Computed values

formula	space group	case	theory	remark	result	experimental value
AlCo8Nb2Ta	Cm, No. 8	-	DFT (PBE)	-	enthalpy of formation -0.3 eV/atom	-
vanadium disulfide	P-3m1, No. 164	Sb_S, 12.5% Sb doping	DFT (LDA)	-	near-Fermi-level density of states (DOS, window half-width ≈ 0.4 eV) 0.648 states/eV per atom; total spin moment per cell 0.000 μ_B; maximum local spin moment 0.000 μ_B	-
SnGe2STe2	Cm, No. 8	-	PET-OMat-S (machine-learned potential)	-	mean atomic volume 28 Å³/atom	-
germanium arsenide	P4/mmm, No. 123	-	MACE-MPA-0 (machine-learned potential)	-	bulk modulus 71 GPa	-
Ca2NI	R-3m, No. 166	neutral V_N, 28-atom simulation cell	DFT (PBEsol)	-	average outward displacement of the defect's nearest neighbors 0.176 Å; maximum change in position of a host atom 0.181 Å	-
Mo3Se2STe3	-	nanosheet	MACE-MPA-0 (machine-learned potential)	-	enthalpy of formation -0.5 eV/atom	-
Zn4GeSi3N8	P-4	Al substituting for Zn (site 3 of 3), 1 in 8	DFT (r2SCAN)	-	lattice parameter a 4.474 Å; unit-cell parameter c 8.417 Å; doped-site bond distance d_avg, averaged over the 4 nearest neighbours 1.921 Å; ΔV_atom/V_atom 0.187 %	-
TiZrCaBaO6	F-43m, No. 216	-	rigid-ion Morse (force field)	-	mean atomic volume 13 Å³/atom	-
La4Ti5Te3O24	P1	neutral O vacancy (site 22 of 24), 36-atom cell, from the pure elements	DFT (PBE)	-	formation enthalpy 2.0 eV	-
In3PAsSb	Cm	(010) surface, 8.7 Å film	DFT (PBE)	-	ionization energy 4.9 eV	-
magnesia (110)	-	thickness t = 19.3 Å	rigid-ion Morse (force field)	-	γ_surf 2.0 J/m2	MgO (Fm-3m): surface energy = 1.2 J/m² (298 K)
Mn2SrAs2	P-3m1, No. 164	-	DFT (PBEsol)	not the ground state	near-Fermi-level density of states (DOS, window half-width ≈ 0.2 eV) 0.725 states/eV per atom; spin polarization ratio near the Fermi energy 2.20 %; maximum local spin moment 2.282 μ_B	Mn2SrAs2 (trigonal CaAl2Si2-type, P-3m1): ordered moment = 3.6 μB (for Mn, neutron diffraction)
zinc-blende silicon carbide (110)	-	H-terminated 9.3 Å slab	DFT (LDA)	-	EA 3.3 eV	-
Cu2CoTi	Pmmm, No. 47	-	DFT (PBE)	-	mean atomic volume 12 Å³/atom	-
fluorite-type ScH2	Fm-3m	(110) surface, 8.4 Å film	DFT (PBEsol)	-	γ_surf 1.4 J/m2	-
4H-zinc(II) selenide (10-10)	-	thickness t = 6.9 Å	HSE06@PBE	-	calculated minimum direct energy gap 2.603 eV	bulk ZnSe (cubic, F-43m): band gap = 2.6 eV
AlIn5N6	P3m1, No. 156	-	DFT (PBE)	-	calculated highest occupied to lowest unoccupied eigenvalue gap 0.000 eV	-
Ti2CN	Amm2	neutral N vacancy (site 2 of 3), 24-atom cell	DFT (PBEsol)	-	average outward displacement of the defect's nearest neighbors 0.082 Å; maximum change in position of a host atom 0.093 Å	-
MoNbS3Se	Cm, No. 8	nanosheet, 1-layer-thick film	PBE+D3(BJ)	-	cleaving energy 0.6 J/m2	-
Lu4AlNbO10	Cc	neutral O vacancy (site 4 of 10), 32-atom cell, from the pure elements	DFT (r2SCAN)	-	formation enthalpy 6.5 eV	-
Zn2SSe	P3m1	(11-20) surface, 7.9 Å film	DFT (PBE)	-	EA 3.7 eV	-
hafnium orthosilicate (010)	Cmmm, No. 65	thickness t = 6.5 Å	MACE-MPA-0 (machine-learned potential)	-	γ_surf 0.9 J/m2	-
B27 titanium monosilicide (001)	-	thickness t = 5.0 Å	WC	doubtful: it includes the strain energy of another functional's geometry	γ_surf 2.7 J/m2	-
HfZrSe4	I-4m2	(100) surface, 5.3 Å film	DFT (PBEsol)	-	ionization energy 5.8 eV	-
Ga5P2AsSb2	Cm	neutral P vacancy (site 1 of 2), 30-atom cell, from the pure elements	DFT (PBEsol)	-	formation enthalpy 2.8 eV	-
ordered Sc0.6In0.4N (100)	C2/m, No. 12	thickness t = 14.0 Å	DFT (PBEsol)	-	γ_surf 2.9 J/m2	-
ScHO2	Cmc21, No. 36	nanosheet, 1-layer-thick film	DFT (LDA)	-	EA 1.3 eV	-
Ga3AlSc6N10	Amm2, No. 38	-	PET-OMAD-S (machine-learned potential)	-	polycrystalline shear wave velocity 5.464 km/s; θD from elastic constants 821.6 K	-
ordered Hf0.5Zr0.5	P-3m1, No. 164	-	DFT (PBEsol)	-	enthalpy of formation 0.0 eV/atom	-
copper(II) oxide	P42/mmc, No. 131	neutral V_O, 32-atom simulation cell	DFT (PBEsol)	-	average outward displacement of the defect's nearest neighbors -0.156 Å; maximum change in position of a host atom 0.159 Å	-
Ni5Zr	F-43m, No. 216	neutral V_Ni (6-fold site), 24-atom simulation cell	DFT (PBE)	doubtful	near-Fermi-level density of states (DOS, window half-width ≈ 0.4 eV) 1.174 states/eV per atom; spin polarization ratio near the Fermi energy -28.19 %	-
AgCuSn	I4/mmm	-	PET-MAD-S 1.6 (machine-learned potential)	without LO-TO splitting	highest Γ-point phonon frequency 170 cm-1	-